DFT results

La4RhIn (001) (space group C2/c) (11.2 Å slab) was studied in DFT (r2SCAN), where its mean distance to the closest neighbouring atom equals 2.909 Å, its film thickness (nucleus to nucleus) equals 10.51 Å and its shortest interatomic distance d_min equals 2.667 Å. Cd2OS (110) (space group Cmc2_1) (3.5 Å slab) was studied in PET-MAD-S 1.6 (machine-learned potential), where its E_surf equals 0.4 J m⁻². As incorporated on the P sublattice (AsP) in SrMgPd5P2 (space group P4/mmm) (1-in-8 replacement) was studied in AM05, where its average DOS within approximately ±0.4 eV of the Fermi level equals 0.344 states/eV per atom. A neutral vacant Pd site (VPd) (site 1 of 2) in Pd2SnTe3Se3 (space group Cm) (supercell size: 27 atoms, reference: pure elements) was studied in DFT (r2SCAN) (remark: doubtful: it includes the strain energy of another functional's geometry), where its E_f equals 1.5 eV. Within DFT (r2SCAN), Nb2Fe (space group I4/mcm) is found to have an average DOS within approximately ±0.2 eV of the Fermi level of 0.953 states/eV per atom. Hf2RuSi2 (100) (space group P4/mbm) (12.5 Å slab) was studied in HSE12s, where its calculated E_gap equals 0.0 eV. Within DFT (r2SCAN), Pd7Al (space group Fm-3m) is found to have a lattice parameter a of 7.785 Å. Within DFT (PBEsol), the (001) surface of Bi2SSe2 (space group Pnma) (11.5 Å film) is found to have an E_surf of 0.3 J m⁻². orthorhombic perovskite LaYO3 (001) (5.8 Å slab) was studied in DFT (PBEsol), where its E_vac − E_CBM equals 2.2 eV. Within r2SCAN+SOC, Ce substituting for Nb (4-fold site) in γ-Nb4N3 (space group I4/mmm) (12.5% Ce) is found to have an average DOS within approximately ±0.4 eV of the Fermi level of 0.557 states/eV per atom. TaNi3 (space group P6_3/mmc) was studied in EAM (force field), where its mean atomic volume equals 12 Å³ per atom. Experiment gives TaNi3 (Pmmn) a volume of 12.22 Å³/atom (diffraction). Within WC, Zr2TiN2 (010) (space group C2/m) (4.6 Å slab) (remark: doubtful: it includes the strain energy of another functional's geometry) is found to have an E_surf of 1.9 J m⁻². Ge substituting for S (site 2 of 3) in ZrS3 (space group P21/m) (1 in 24) was studied in r2SCAN+D3(BJ), where its lattice parameter a equals 5.030 Å, its lattice constant b equals 3.618 Å, its lattice constant c equals 9.209 Å, its average nearest-neighbor distance at the doped site equals 2.326 Å and its volume change per atom equals -0.984 %. Within DFT (r2SCAN), a neutral vacant Pd site (VPd) (site 2 of 3) in La2Pd4Zn3In (space group P-4m2) (30-atom host supercell) is found to have an average DOS within approximately ±0.4 eV of the Fermi level of 0.571 states/eV per atom. A freestanding sheet of CeH2P2O6 was studied in hybrid DFT (HSE06), where its ionization potential equals 7.8 eV. Within DFT (PBEsol), vanadium incorporated on the Cu sublattice in auricupride (AuCu3) (1-in-24 replacement) (remark: doubtful) is found to have a total spin moment ms of the cell of 2.763 μB.